First-principles data

| crystal | space group | system | expt. | theory | remark | highest-frequency Γ mode without LO–TO splitting [1/cm] |
|---|---|---|---|---|---|---|
| As2Te3 (arsenic telluride) | C2/m | - | highest zone-centre phonon 200 cm⁻¹ (alpha, monoclinic, powder, 300 K, Raman spectroscopy) | PET-OMAD-S+D3(BJ) (machine-learned potential) | without LO-TO splitting | 193 |
| Ge1 O4 Si1 | Cmmm | applied [001]–[100] shear of +2.25% | - | DFT (r2SCAN) | without LO-TO splitting | 907 |